DFT results

| formula | symmetry | case | functional | remark | result | measured |
|---|---|---|---|---|---|---|
| Na$_4$NiFe$_2$O$_6$ | C2/m | - | PBE+U | - | largest atomic spin magnetic moment 2.970 μ_B | - |
| RbBa$_2$V$_3$O$_{10}$ | P4/mmm | - | PBE+U | - | largest atomic spin magnetic moment 0.000 μ_B | - |
| NiIn2O4 | Fd-3m | - | HSEsol | - | largest atomic spin magnetic moment 1.690 μ_B | - |
| Cu$_2$ZnSnO$_4$ | P$\bar{3}$m1 | - | LDA+U | - | largest atomic spin magnetic moment 0.000 μ_B | - |
| SrTi$_2$B$_2$O$_7$ | R32 | +3% uniaxial strain along [11-20] | PBE | - | largest atomic spin magnetic moment 0.784 μ_B | - |
| GdFeB4 | Pbam | - | PBE+U | - | largest atomic spin magnetic moment 6.870 μ_B | - |
| MgMnF4 | Cmmm | +3% uniaxial strain along [010] | LDA (VWN) | - | largest atomic spin magnetic moment 4.411 μ_B | - |
| LaFeSe$_3$ | R3m | - | r2SCAN | - | largest atomic spin magnetic moment 3.356 μ_B | - |
| MnZrO$_3$ | R3c | - | r2SCAN | - | largest atomic spin magnetic moment 4.138 μ_B | - |
| Lu$_2$CrFeO$_6$ | P2$_1$/c | - | r2SCAN | - | largest atomic spin magnetic moment 4.080 μ_B | - |
| Li$_2$TiMn$_3$O$_8$ | Cmc2$_1$ | - | PBE+U | - | largest atomic spin magnetic moment 3.830 μ_B | - |
| sodium manganese(III) oxide | P$\bar{1}$ | - | PBEsol | - | largest atomic spin magnetic moment 3.462 μ_B | ordered moment = 2.92 μB (for Mn, neutron powder diffraction) |
| Ba$_4$Cr$_2$O$_7$ | Cmce | - | PBE+U | - | largest atomic spin magnetic moment 2.890 μ_B | - |
| AgFeSbO$_4$ | P4$_3$22 | - | r2SCAN | - | largest atomic spin magnetic moment 3.660 μ_B | - |
| RbNaMnO3 | Cmcm | - | r2SCAN | - | largest atomic spin magnetic moment 2.730 μ_B | - |
| LiMnGaF$_6$ | P321 | - | r2SCAN | - | largest atomic spin magnetic moment 4.640 μ_B | - |
| Cs$_2$LiCoF$_6$ | P$\bar{3}$m1 | - | r2SCAN | - | largest atomic spin magnetic moment 3.200 μ_B | - |
| Fe$_4$O$_3$F$_5$ | Amm2 | -2.25% uniaxial strain along [010] | PBE | - | largest atomic spin magnetic moment 3.543 μ_B; E$_{strained}$ − E$_{unstrained}$ 3.314 meV per atom; uniaxial normal stress (compression negative) -3.800 GPa | - |
| B2 CuZr | - | - | LDA | doubtful | largest atomic spin magnetic moment 0.000 μ_B | - |
| Mg$_2$CoBiO$_6$ | Cmcm | - | r2SCAN | - | largest atomic spin magnetic moment 2.350 μ_B | - |
| Eu$_2$CrMnAs$_4$ | Imm2 | - | PBE | - | largest atomic spin magnetic moment 6.658 μ_B | - |
| Pr2V2O7 | Fd-3m | - | PBEsol | - | largest atomic spin magnetic moment 1.785 μ_B | - |
| RbK2FeF5 | P4/mbm, No. 127 | - | r2SCAN | - | largest atomic spin magnetic moment 3.690 μ_B | - |
| AgMnSi$_3$O$_8$ | Pc | - | PBE+U | - | largest atomic spin magnetic moment 3.910 μ_B | - |
| NiTlSbO$_4$ | R$\bar{3}$ | - | r2SCAN | - | largest atomic spin magnetic moment 1.670 μ_B | - |
| Cs$_2$K$_4$Mn$_2$O$_5$ | P4$_2$/mnm | - | PBE+U | - | largest atomic spin magnetic moment 4.400 μ_B | - |
| NaFeO2 | P41212 | started as P41212 | PBEsol | not the ground state | largest atomic spin magnetic moment 3.585 μ_B | NaFeO2 (β, Pna21): ordered moment = 4.2 μB (for Fe, 290 K) |
| KLaV$_2$O$_7$ | P4/mmm | - | PBE+U | - | largest atomic spin magnetic moment 0.000 μ_B | - |
| Sr$_2$TiCoO$_6$ | P4/mmm | +4.5% uniaxial strain along [001], other dimensions held | LDA | doubtful: the k-mesh, or the interpolation on it, may be too coarse | largest atomic spin magnetic moment 1.278 μ_B | - |
| VTaO$_4$ | P$\bar{4}$m2 | on the lattice of LuTaO4 | PBE | - | largest atomic spin magnetic moment 1.538 μ_B | - |
| BaMnAsCl | Cm | +3.6% biaxial strain in the (001) plane, other dimensions held | rev-vdW-DF2 | - | largest atomic spin magnetic moment 4.119 μ_B; E$_{strained}$ − E$_{unstrained}$ 19.03 meV per atom; avg. in-plane stress (+ = tension) 2.824 GPa | - |
| SrLaFeTiO$_6$ | F$\bar{4}$3m | - | SCAN | - | largest atomic spin magnetic moment 4.111 μ_B | - |